Calculated properties

| compound | symmetry | case | theory | remark | result | expt. |
|---|---|---|---|---|---|---|
| Pt3TiS6Se2 | No. 156 | -1.2% biaxial strain parallel to (0001) | vdW-DF | - | N(E) within ~0.4 eV of E_F 0.206 states/eV per atom | - |
| Ni9PtFeMn | No. 156 | -2.4% biaxial (0001) strain at constant perpendicular cell length | GGA-PBEsol | - | N(E) within ~0.4 eV of E_F 1.107 states/eV per atom; spin polarization near E_F -30.96 %; maximum site-projected spin moment 3.160 μB; ΔE vs. the undeformed cell 23.59 meV/atom; avg. in-plane stress (+ = tension) -15.05 GPa | - |
| Be12Ti | I4/mmm | - | GGA-PBE | - | N(E) within ~0.4 eV of E_F 0.220 states/eV per atom | - |
| Mo2WNbS8 | No. 156 | +2.25% biaxial strain parallel to (0001) | LDA | doubtful: the average over energy may be far from the value at the Fermi level itself, and can even change the other way | N(E) within ~0.4 eV of E_F 0.195 states/eV per atom | - |
| HfZrAs2P2 | Pm | +1.2% uniaxial strain along [100] | SCAN | - | N(E) within ~0.4 eV of E_F 0.146 states/eV per atom | - |
| Pd8GeSi7 | Pm | on the lattice of Ni8GeSi7 | r²SCAN | - | N(E) within ~0.4 eV of E_F 0.194 states/eV per atom | - |
| spinel LiTi2O4 | Fd-3m | - | RPBE | - | N(E) within ~0.4 eV of E_F 0.342 states/eV per atom | - |
| V5HfCN5 | No. 156 | -1.2% biaxial strain parallel to (0001) | GGA-PBE | - | N(E) within ~0.4 eV of E_F 0.619 states/eV per atom; ΔE vs. the undeformed cell 4.434 meV/atom; avg. in-plane stress (+ = tension) -6.146 GPa | - |
| MnCuSb | No. 119 | - | LDA | - | N(E) within ~0.4 eV of E_F 0.478 states/eV per atom; maximum site-projected spin moment 3.571 μB | MnCuSb (F-43m): ordered moment 3.4 μB (for Mn, 10 K, time-of-flight neutron powder diffraction refinement) |
| Al8Ni7Co | No. 47 | +1% biaxial strain parallel to (001) | BLYP | - | N(E) within ~0.4 eV of E_F 0.468 states/eV per atom; spin polarization near E_F -2.75 %; maximum site-projected spin moment 0.476 μB | - |
| Ga3In3N4As2 | No. 156 | - | PBE+D3 | - | N(E) within ~0.4 eV of E_F 0.156 states/eV per atom | - |
| Ni3Co3P2As4 | No. 8 | -0.8% biaxial strain parallel to (010) | GGA-PBEsol | - | N(E) within ~0.4 eV of E_F 0.456 states/eV per atom; ΔE vs. the undeformed cell 1.301 meV/atom; avg. in-plane stress (+ = tension) -1.916 GPa | - |
| Al2Ga2La3Cl | No. 8 | +0.8% [010] uniaxial strain | RPBE | - | N(E) within ~0.4 eV of E_F 0.421 states/eV per atom | - |
| Bi-IV | - | - | GGA-PBE | doubtful: the k-mesh, or the interpolation on it, may be too coarse | N(E) within ~0.4 eV of E_F 0.557 states/eV per atom | - |
| CuSe | No. 63 | - | PBE+D3(BJ) | - | N(E) within ~0.4 eV of E_F 0.360 states/eV per atom | - |
| Al3Zr10As3 | No. 189 | - | GGA-PBE | - | N(E) within ~0.4 eV of E_F 0.604 states/eV per atom | - |
| Si8C7Ge | No. 6 | +0.5% biaxial strain parallel to (001) | GGA-PBE | - | N(E) within ~0.4 eV of E_F 0.085 states/eV per atom; ΔE vs. the undeformed cell 0.576 meV/atom; avg. in-plane stress (+ = tension) 2.156 GPa | - |
| Mo4S2Se3Te3 | Pm | +0.75% uniaxial strain along [100] | PBE+D3(BJ) | - | N(E) within ~0.4 eV of E_F 0.376 states/eV per atom; ΔE vs. the undeformed cell 0.482 meV/atom; uniaxial normal stress (compression negative) 1.001 GPa | - |
| Ti8C5 | R-3m | -0.75% biaxial strain in the (0001) plane | GGA-PBE | - | N(E) within ~0.4 eV of E_F 0.508 states/eV per atom; ΔE vs. the undeformed cell 1.875 meV/atom; avg. in-plane stress (+ = tension) -3.143 GPa | - |
| Al6NiCoRu | No. 164 | +2% biaxial strain parallel to (0001) | GGA-PBEsol | - | N(E) within ~0.4 eV of E_F 0.524 states/eV per atom; ΔE vs. the undeformed cell 6.855 meV/atom; avg. in-plane stress (+ = tension) 3.506 GPa | - |
| MnFePtCo | Pmmm | +1% biaxial strain in the (100) plane | GGA-PBE | - | N(E) within ~0.4 eV of E_F 1.179 states/eV per atom; maximum site-projected spin moment 3.070 μB; ΔE vs. the undeformed cell 1.652 meV/atom; avg. in-plane stress (+ = tension) 2.156 GPa | - |
| In3B5N8 | No. 156 | - | r2SCAN+D3(BJ)-ATM | - | N(E) within ~0.4 eV of E_F 0.238 states/eV per atom | - |
| YCu4Al8 | I4/mmm | - | revTPSS | - | N(E) within ~0.4 eV of E_F 0.273 states/eV per atom | - |
| WS3 | No. 191 | at p = 8 GPa | GGA-PBE | - | N(E) within ~0.4 eV of E_F 0.545 states/eV per atom | - |